Relaxed structures from a DFT study of Sc on Mo's site in MoTe2 (P63/mmc)

They can include metastable forms and reference structures, such as a clean host or a free molecule. Learned potentials proposed many of the starting structures, and made any amorphous part.

A periodic cell (Mo37ScTe76, charge -3), relaxed in r2SCAN+rVV10:
114
Lattice="-12.3977 -9.2029 0 -14.1688 6.1353 0 -7.0844 0 -14.1809" pbc="T T T"
Te -17.623 -8.236 -12.477
Te -19.489 -5.012 -12.475
Te -8.95 0.967 -12.472
Te -26.545 -5.128 -12.43
Te -22.996 -5.132 -12.407
Te -15.98 -5.138 -12.398
Te -28.297 -2.073 -12.447
Te -24.776 -2.053 -12.43
Te -14.198 -2.066 -12.429
Te -10.671 -2.074 -12.441
Te -21.261 -2 -12.444
Te -17.718 -2.003 -12.449
Te -26.589 1 -12.43
Te -23.04 1.043 -12.429
Te -19.49 1.048 -12.43
Te -15.944 1.022 -12.441
Te -12.438 0.997 -12.449
Te -21.259 4.119 -12.407
Te -17.679 4.069 -12.442
Sc -19.479 -7.16 -10.636
Mo -15.853 -7.21 -10.635
Mo -28.31 -4.107 -10.636
Mo -24.783 -4.097 -10.637
Mo -14.183 -4.106 -10.635
Mo -21.266 -3.999 -10.637
Mo -17.714 -3.994 -10.636
Mo -26.549 -1.05 -10.635
Mo -8.93 -1.083 -10.635
Mo -23.022 -0.994 -10.635
Mo -19.484 -0.993 -10.637
Mo -15.955 -1.006 -10.637
Mo -12.43 -1.038 -10.636
Mo -24.833 2.031 -10.634
Mo -17.695 2.038 -10.636
Mo -14.183 2.025 -10.637
Mo -10.719 2.003 -10.637
Mo -21.263 2.057 -10.635
Mo -19.418 5.055 -10.635
Te -22.996 -5.133 -8.868
Te -15.979 -5.137 -8.872
Te -21.259 4.119 -8.863
Te -17.625 -8.236 -8.794
Te -12.42 -5.137 -8.839
Te -19.488 -5.011 -8.799
Te -28.297 -2.074 -8.824
Te -24.775 -2.055 -8.841
Te -14.197 -2.065 -8.844
Te -10.672 -2.072 -8.83
Te -21.258 -2.001 -8.829
Te -17.718 -2.003 -8.825
Te -23.039 1.043 -8.84
Te -19.489 1.047 -8.842
Te -15.944 1.02 -8.833
Te -12.437 0.998 -8.825
Te -8.949 0.968 -8.799
Te -17.678 4.067 -8.83
Te -14.146 4.074 -8.842
Te -19.48 -7.157 -5.356
Te -10.628 2.048 -5.35
Te -15.934 -7.155 -5.346
Te -12.397 -7.158 -5.334
Te -24.795 -4.088 -5.343
Te -21.258 -4.086 -5.348
Te -17.706 -4.088 -5.35
Te -14.167 -4.09 -5.344
Te -10.63 -4.092 -5.341
Te -23.027 -1.023 -5.34
Te -19.483 -1.021 -5.344
Te -15.938 -1.022 -5.342
Te -12.398 -1.025 -5.344
Te -8.854 -1.027 -5.349
Te -5.312 -1.025 -5.347
Te -21.255 2.044 -5.345
Te -17.712 2.045 -5.342
Te -14.169 2.048 -5.343
Te -15.94 5.114 -5.341
Mo -19.481 -5.109 -3.555
Mo -8.856 1.022 -3.555
Mo -5.311 1.023 -3.552
Mo -14.171 -8.181 -3.538
Mo -23.026 -5.111 -3.544
Mo -15.939 -5.11 -3.545
Mo -12.399 -5.11 -3.538
Mo -8.856 -5.112 -3.545
Mo -24.794 -2.047 -3.537
Mo -21.254 -2.043 -3.544
Mo -17.711 -2.045 -3.546
Mo -14.169 -2.046 -3.543
Mo -10.626 -2.045 -3.545
Mo -7.084 -2.047 -3.545
Mo -19.484 1.023 -3.544
Mo -15.94 1.024 -3.544
Mo -12.398 1.024 -3.548
Mo -17.712 4.091 -3.544
Mo -14.168 4.091 -3.544
Te -8.854 -1.02 -1.751
Te -10.624 2.043 -1.751
Te -7.084 2.047 -1.758
Te -15.945 -7.155 -1.745
Te -12.397 -7.158 -1.736
Te -24.795 -4.093 -1.74
Te -21.25 -4.092 -1.748
Te -17.711 -4.092 -1.747
Te -14.17 -4.09 -1.74
Te -10.624 -4.089 -1.741
Te -7.085 -4.091 -1.743
Te -23.022 -1.021 -1.74
Te -19.48 -1.022 -1.746
Te -15.941 -1.021 -1.745
Te -12.397 -1.02 -1.746
Te -5.314 -1.02 -1.747
Te -17.712 2.045 -1.746
Te -14.167 2.046 -1.744
Te -15.939 5.11 -1.741

A periodic cell (Mo17ScTe36, net moment 3 μB), relaxed in HSE06:
54
Lattice="10.6266 0 0 5.3133 9.2029 0 0 0 14.1809" pbc="T T T"
Te 1.868 0.959 1.719
Te 5.321 0.999 1.715
Te 8.777 0.978 1.727
Te 10.62 4.218 1.717
Te 8.886 7.18 1.71
Te 12.379 7.182 1.713
Te 3.517 4.078 1.804
Te 7.102 4.087 1.796
Te 5.316 7.175 1.797
Mo 3.627 1.978 3.542
Mo 6.998 1.997 3.54
Sc 10.633 2.053 3.542
Mo 5.31 5.109 3.541
Mo 8.853 5.224 3.541
Mo 12.383 5.222 3.541
Mo 7.177 8.122 3.542
Mo 14.083 8.128 3.542
Mo 10.633 8.185 3.541
Te 3.517 4.077 5.279
Te 7.101 4.085 5.286
Te 5.317 7.174 5.287
Te 1.87 0.957 5.364
Te 5.323 0.998 5.368
Te 8.778 0.977 5.356
Te 10.62 4.215 5.365
Te 8.887 7.178 5.372
Te 12.38 7.179 5.37
Te 3.542 2.045 8.861
Te 7.084 2.046 8.862
Te 10.627 2.045 8.861
Te 5.311 5.112 8.86
Te 8.854 5.113 8.862
Te 12.398 5.112 8.861
Te 7.083 8.179 8.863
Te 10.627 8.181 8.865
Te 14.17 8.18 8.862
Mo 1.776 1.026 10.633
Mo 5.316 1.028 10.633
Mo 8.859 1.026 10.633
Mo 3.546 4.094 10.633
Mo 7.086 4.095 10.632
Mo 10.63 4.095 10.633
Mo 5.316 7.159 10.633
Mo 8.857 7.16 10.633
Mo 12.403 7.16 10.632
Te 3.542 2.046 12.404
Te 7.084 2.046 12.403
Te 10.627 2.045 12.404
Te 5.312 5.111 12.405
Te 8.853 5.113 12.402
Te 12.398 5.113 12.403
Te 7.083 8.179 12.403
Te 10.627 8.18 12.4
Te 14.169 8.18 12.403

A periodic cell (Mo17ScTe36, charge -1, net moment 2 μB), relaxed in HSE06:
54
Lattice="10.6266 0 0 5.3133 9.2029 0 0 0 14.1809" pbc="T T T"
Te 1.871 0.963 1.733
Te 5.336 0.996 1.71
Te 8.783 0.981 1.732
Te 10.62 4.222 1.709
Te 8.884 7.168 1.71
Te 12.381 7.189 1.716
Te 3.506 4.072 1.827
Te 7.093 4.081 1.79
Te 5.313 7.176 1.801
Mo 3.652 1.945 3.542
Mo 7.009 2.01 3.542
Sc 10.625 2.08 3.542
Mo 5.316 5.114 3.542
Mo 8.824 5.216 3.542
Mo 12.365 5.25 3.542
Mo 7.184 8.107 3.542
Mo 14.089 8.136 3.542
Mo 10.629 8.181 3.542
Te 1.872 0.963 5.349
Te 3.506 4.072 5.257
Te 7.094 4.081 5.293
Te 5.313 7.176 5.283
Te 5.336 0.994 5.374
Te 8.784 0.98 5.352
Te 10.619 4.22 5.375
Te 8.885 7.167 5.373
Te 12.381 7.187 5.368
Te 3.543 2.045 8.86
Te 7.084 2.046 8.861
Te 10.627 2.045 8.859
Te 5.31 5.112 8.857
Te 8.853 5.111 8.86
Te 12.398 5.112 8.859
Te 7.083 8.178 8.86
Te 10.626 8.181 8.863
Te 14.169 8.18 8.859
Mo 1.776 1.024 10.632
Mo 5.317 1.028 10.634
Mo 8.86 1.026 10.632
Mo 3.546 4.093 10.632
Mo 7.085 4.095 10.633
Mo 10.63 4.095 10.633
Mo 5.316 7.158 10.632
Mo 8.857 7.159 10.632
Mo 12.403 7.16 10.632
Te 3.542 2.045 12.406
Te 7.086 2.046 12.405
Te 10.628 2.044 12.406
Te 5.311 5.111 12.408
Te 8.853 5.111 12.404
Te 12.399 5.112 12.405
Te 7.083 8.178 12.404
Te 10.627 8.178 12.401
Te 14.169 8.179 12.404

A periodic cell (Mo17ScTe36, charge -2, net moment 1 μB), relaxed in HSE06:
54
Lattice="10.6266 0 0 5.3133 9.2029 0 0 0 14.1809" pbc="T T T"
Te 1.868 0.963 1.718
Te 5.319 1.002 1.726
Te 8.786 0.982 1.745
Te 10.621 4.198 1.704
Te 8.888 7.167 1.715
Te 12.376 7.173 1.721
Te 3.517 4.081 1.819
Te 7.095 4.087 1.793
Te 5.314 7.189 1.806
Mo 3.629 1.979 3.542
Mo 7.007 2.012 3.541
Sc 10.658 2.072 3.542
Mo 5.322 5.128 3.542
Mo 8.836 5.212 3.541
Mo 12.37 5.221 3.541
Mo 7.191 8.11 3.542
Mo 14.076 8.139 3.542
Mo 10.629 8.174 3.542
Te 8.787 0.981 5.338
Te 3.517 4.082 5.264
Te 7.095 4.087 5.289
Te 5.315 7.188 5.279
Te 1.869 0.962 5.366
Te 5.32 1 5.357
Te 10.621 4.197 5.38
Te 8.889 7.165 5.369
Te 12.376 7.172 5.362
Te 3.543 2.046 8.858
Te 7.083 2.045 8.859
Te 10.627 2.046 8.857
Te 5.311 5.112 8.854
Te 8.852 5.111 8.858
Te 12.398 5.111 8.857
Te 7.082 8.178 8.858
Te 10.625 8.181 8.861
Te 14.169 8.181 8.857
Mo 1.777 1.024 10.632
Mo 5.316 1.028 10.634
Mo 8.859 1.026 10.632
Mo 3.546 4.094 10.632
Mo 7.084 4.095 10.633
Mo 10.629 4.096 10.633
Mo 5.315 7.158 10.632
Mo 8.855 7.159 10.632
Mo 12.402 7.159 10.631
Te 3.541 2.046 12.408
Te 7.085 2.045 12.407
Te 10.628 2.045 12.407
Te 5.311 5.112 12.41
Te 8.852 5.111 12.407
Te 12.399 5.112 12.407
Te 7.082 8.178 12.406
Te 10.626 8.178 12.404
Te 14.168 8.18 12.405

A periodic cell (Mo17ScTe36, charge -3), relaxed in HSE06:
54
Lattice="10.6266 0 0 5.3133 9.2029 0 0 0 14.1809" pbc="T T T"
Te 1.863 0.982 1.716
Te 5.335 1.017 1.734
Te 8.793 0.987 1.731
Te 10.637 4.193 1.714
Te 12.402 7.183 1.741
Te 3.528 4.082 1.823
Te 7.109 4.095 1.796
Te 5.329 7.176 1.796
Te 8.885 7.177 1.777
Mo 3.622 1.981 3.545
Mo 7.018 2.029 3.543
Sc 10.643 2.052 3.545
Mo 5.331 5.124 3.544
Mo 8.869 5.168 3.544
Mo 12.38 5.208 3.544
Mo 14.128 8.131 3.546
Mo 7.136 8.16 3.545
Mo 10.658 8.202 3.545
Te 3.527 4.083 5.266
Te 7.11 4.095 5.29
Te 5.329 7.175 5.295
Te 8.886 7.176 5.312
Te 12.402 7.181 5.348
Te 1.864 0.981 5.374
Te 5.336 1.016 5.354
Te 8.794 0.987 5.359
Te 10.637 4.191 5.375
Te 3.556 2.054 8.858
Te 7.097 2.053 8.859
Te 10.64 2.054 8.859
Te 5.324 5.12 8.853
Te 8.866 5.12 8.857
Te 12.411 5.12 8.857
Te 7.095 8.185 8.856
Te 10.637 8.189 8.861
Te 14.183 8.189 8.857
Mo 1.79 1.03 10.634
Mo 5.329 1.037 10.637
Mo 8.871 1.033 10.635
Mo 3.559 4.101 10.635
Mo 7.097 4.103 10.635
Mo 10.642 4.106 10.637
Mo 5.329 7.165 10.635
Mo 8.867 7.166 10.635
Mo 12.416 7.167 10.633
Te 3.554 2.053 12.414
Te 7.099 2.053 12.413
Te 10.641 2.052 12.411
Te 5.325 5.119 12.417
Te 8.864 5.12 12.414
Te 12.412 5.121 12.413
Te 7.096 8.186 12.412
Te 10.639 8.185 12.409
Te 14.183 8.187 12.411

A periodic cell (Mo17ScTe36, net moment 1 μB), relaxed in HSE06:
54
Lattice="10.6266 0 0 5.3133 9.2029 0 0 0 14.1809" pbc="T T T"
Te 1.868 0.946 1.724
Te 5.313 0.994 1.718
Te 8.771 0.975 1.726
Te 10.609 4.229 1.724
Te 8.879 7.179 1.688
Te 12.37 7.179 1.713
Te 3.512 4.075 1.81
Te 7.098 4.087 1.795
Te 5.312 7.172 1.789
Mo 3.63 1.975 3.542
Mo 6.993 2 3.541
Sc 10.628 2.055 3.542
Mo 5.311 5.113 3.542
Mo 12.375 5.231 3.543
Mo 8.831 5.254 3.543
Mo 7.178 8.088 3.541
Mo 14.086 8.123 3.542
Mo 10.608 8.17 3.542
Te 3.513 4.074 5.274
Te 7.098 4.085 5.288
Te 5.313 7.172 5.295
Te 1.87 0.945 5.359
Te 5.314 0.992 5.365
Te 8.771 0.974 5.357
Te 10.609 4.226 5.362
Te 8.879 7.179 5.396
Te 12.372 7.179 5.372
Te 3.542 2.046 8.862
Te 7.084 2.046 8.864
Te 10.627 2.046 8.86
Te 5.311 5.112 8.86
Te 8.853 5.112 8.864
Te 12.398 5.112 8.862
Te 7.083 8.179 8.865
Te 10.627 8.182 8.866
Te 14.17 8.18 8.863
Mo 1.775 1.028 10.633
Mo 5.317 1.03 10.634
Mo 8.861 1.028 10.634
Mo 3.547 4.094 10.633
Mo 7.085 4.095 10.633
Mo 10.631 4.095 10.633
Mo 5.316 7.158 10.633
Mo 8.858 7.161 10.634
Mo 12.404 7.16 10.633
Te 3.541 2.046 12.405
Te 7.084 2.046 12.404
Te 10.627 2.046 12.406
Te 5.311 5.112 12.407
Te 8.853 5.112 12.402
Te 12.398 5.112 12.404
Te 7.083 8.179 12.403
Te 10.628 8.181 12.401
Te 14.17 8.18 12.403

A periodic cell (Mo17ScTe36, charge -1, net moment 2 μB), relaxed in DD-RSH-CAM:
54
Lattice="10.6266 0 0 5.3133 9.2029 0 0 0 14.1809" pbc="T T T"
Te 1.871 0.962 1.723
Te 5.337 0.996 1.702
Te 8.786 0.983 1.72
Te 10.619 4.223 1.699
Te 8.884 7.168 1.704
Te 12.382 7.189 1.71
Te 3.505 4.072 1.824
Te 7.093 4.081 1.787
Te 5.313 7.177 1.797
Mo 3.649 1.941 3.542
Mo 7.01 2.006 3.542
Sc 10.627 2.081 3.541
Mo 5.314 5.116 3.542
Mo 8.826 5.218 3.542
Mo 12.363 5.248 3.542
Mo 7.186 8.11 3.541
Mo 14.087 8.139 3.542
Mo 10.63 8.18 3.542
Te 3.505 4.072 5.259
Te 7.094 4.081 5.296
Te 5.314 7.177 5.287
Te 1.872 0.961 5.359
Te 5.337 0.994 5.381
Te 8.787 0.982 5.364
Te 10.618 4.221 5.385
Te 8.884 7.167 5.38
Te 12.382 7.187 5.373
Te 3.543 2.045 8.856
Te 7.084 2.046 8.857
Te 10.627 2.045 8.855
Te 5.31 5.111 8.852
Te 8.853 5.11 8.856
Te 12.398 5.112 8.854
Te 7.082 8.178 8.856
Te 10.626 8.181 8.86
Te 14.169 8.18 8.855
Mo 1.777 1.024 10.632
Mo 5.317 1.029 10.634
Mo 8.86 1.026 10.632
Mo 3.546 4.093 10.633
Mo 7.084 4.095 10.632
Mo 10.63 4.095 10.633
Mo 5.316 7.158 10.632
Mo 8.856 7.159 10.632
Mo 12.403 7.159 10.632
Te 3.541 2.044 12.41
Te 7.086 2.046 12.409
Te 10.627 2.044 12.41
Te 5.31 5.111 12.413
Te 8.853 5.111 12.408
Te 12.399 5.112 12.409
Te 7.083 8.178 12.408
Te 10.626 8.178 12.405
Te 14.169 8.179 12.408

A periodic cell (Mo17ScTe36, charge -2, net moment 1 μB), relaxed in DD-RSH-CAM:
54
Lattice="10.6266 0 0 5.3133 9.2029 0 0 0 14.1809" pbc="T T T"
Te 1.869 0.96 1.71
Te 5.322 1.001 1.718
Te 8.789 0.983 1.732
Te 10.62 4.199 1.694
Te 8.888 7.168 1.709
Te 12.376 7.176 1.713
Te 3.514 4.079 1.818
Te 7.094 4.087 1.789
Te 5.314 7.19 1.803
Mo 3.631 1.97 3.542
Mo 7.009 2.009 3.541
Sc 10.657 2.071 3.542
Mo 5.321 5.13 3.542
Mo 8.837 5.213 3.541
Mo 12.363 5.227 3.541
Mo 7.193 8.111 3.542
Mo 14.073 8.144 3.542
Mo 10.63 8.174 3.542
Te 3.514 4.08 5.266
Te 7.095 4.087 5.293
Te 5.314 7.189 5.282
Te 1.87 0.959 5.374
Te 5.322 1 5.366
Te 8.789 0.982 5.352
Te 10.619 4.197 5.389
Te 8.889 7.165 5.375
Te 12.377 7.175 5.37
Te 5.311 5.112 8.85
Te 3.542 2.046 8.854
Te 7.083 2.045 8.855
Te 10.627 2.046 8.854
Te 8.852 5.111 8.854
Te 12.397 5.111 8.852
Te 7.082 8.177 8.854
Te 10.624 8.181 8.857
Te 14.168 8.181 8.853
Mo 1.777 1.024 10.631
Mo 5.316 1.028 10.634
Mo 8.859 1.026 10.632
Mo 3.546 4.094 10.632
Mo 7.084 4.095 10.633
Mo 10.629 4.096 10.634
Mo 5.315 7.158 10.632
Mo 8.855 7.159 10.632
Mo 12.402 7.159 10.631
Te 3.54 2.045 12.412
Te 7.085 2.045 12.411
Te 10.628 2.044 12.411
Te 5.311 5.111 12.415
Te 8.851 5.111 12.411
Te 12.399 5.112 12.411
Te 7.082 8.178 12.41
Te 10.626 8.178 12.408
Te 14.168 8.179 12.409

A periodic cell (Mo17ScTe36, charge -3), relaxed in DD-RSH-CAM:
54
Lattice="10.6266 0 0 5.3133 9.2029 0 0 0 14.1809" pbc="T T T"
Te 1.864 0.981 1.707
Te 5.336 1.016 1.728
Te 8.793 0.987 1.722
Te 10.637 4.196 1.706
Te 12.402 7.184 1.735
Te 3.527 4.081 1.822
Te 7.11 4.095 1.793
Te 5.329 7.178 1.794
Te 8.885 7.177 1.772
Mo 3.623 1.976 3.545
Mo 7.019 2.026 3.543
Sc 10.643 2.052 3.545
Mo 5.331 5.124 3.544
Mo 8.873 5.168 3.544
Mo 12.376 5.211 3.544
Mo 14.126 8.133 3.546
Mo 7.138 8.162 3.545
Mo 10.658 8.202 3.545
Te 3.526 4.082 5.267
Te 7.111 4.094 5.293
Te 5.329 7.177 5.298
Te 8.886 7.176 5.317
Te 1.867 0.98 5.382
Te 5.337 1.015 5.361
Te 8.793 0.986 5.367
Te 10.637 4.193 5.383
Te 12.402 7.183 5.354
Te 5.324 5.12 8.848
Te 3.555 2.053 8.854
Te 7.097 2.053 8.855
Te 10.64 2.054 8.855
Te 8.866 5.12 8.853
Te 12.41 5.119 8.852
Te 7.095 8.184 8.852
Te 10.637 8.189 8.857
Te 14.183 8.189 8.852
Mo 1.791 1.03 10.633
Mo 5.329 1.037 10.637
Mo 8.871 1.033 10.635
Mo 3.559 4.102 10.635
Mo 7.097 4.103 10.635
Mo 10.642 4.106 10.637
Mo 5.329 7.164 10.635
Mo 8.867 7.166 10.635
Mo 12.417 7.167 10.633
Te 3.553 2.053 12.418
Te 7.099 2.053 12.418
Te 10.641 2.052 12.415
Te 5.325 5.118 12.422
Te 8.864 5.12 12.418
Te 12.412 5.12 12.417
Te 7.096 8.186 12.417
Te 10.639 8.185 12.413
Te 14.182 8.187 12.415

A periodic cell (Mo17ScTe36, net moment 3 μB), relaxed in DD-RSH-CAM:
54
Lattice="10.6266 0 0 5.3133 9.2029 0 0 0 14.1809" pbc="T T T"
Te 1.867 0.945 1.714
Te 5.314 0.995 1.713
Te 8.773 0.976 1.715
Te 10.608 4.231 1.714
Te 8.879 7.18 1.682
Te 12.372 7.181 1.708
Te 3.511 4.074 1.807
Te 7.099 4.088 1.791
Te 5.312 7.17 1.785
Mo 3.626 1.973 3.542
Mo 6.995 2 3.541
Sc 10.628 2.056 3.542
Mo 5.311 5.111 3.542
Mo 12.372 5.231 3.543
Mo 8.833 5.254 3.543
Mo 7.177 8.088 3.541
Mo 14.088 8.126 3.542
Mo 10.608 8.172 3.542
Te 3.511 4.073 5.277
Te 7.099 4.086 5.293
Te 5.314 7.17 5.3
Te 1.87 0.943 5.369
Te 5.315 0.993 5.37
Te 8.773 0.975 5.368
Te 10.608 4.228 5.372
Te 8.879 7.18 5.402
Te 12.373 7.179 5.376
Te 3.542 2.046 8.858
Te 7.083 2.046 8.86
Te 10.627 2.045 8.856
Te 5.311 5.111 8.855
Te 8.853 5.112 8.86
Te 12.398 5.111 8.857
Te 7.082 8.179 8.861
Te 10.627 8.182 8.863
Te 14.17 8.18 8.859
Mo 1.775 1.028 10.634
Mo 5.317 1.03 10.634
Mo 8.861 1.028 10.634
Mo 3.547 4.094 10.633
Mo 7.085 4.096 10.633
Mo 10.631 4.095 10.634
Mo 5.316 7.158 10.633
Mo 8.858 7.161 10.634
Mo 12.405 7.16 10.633
Te 3.541 2.046 12.41
Te 7.084 2.046 12.408
Te 10.627 2.045 12.411
Te 5.311 5.111 12.412
Te 8.853 5.112 12.406
Te 12.398 5.112 12.409
Te 7.082 8.179 12.407
Te 10.628 8.181 12.404
Te 14.169 8.18 12.408
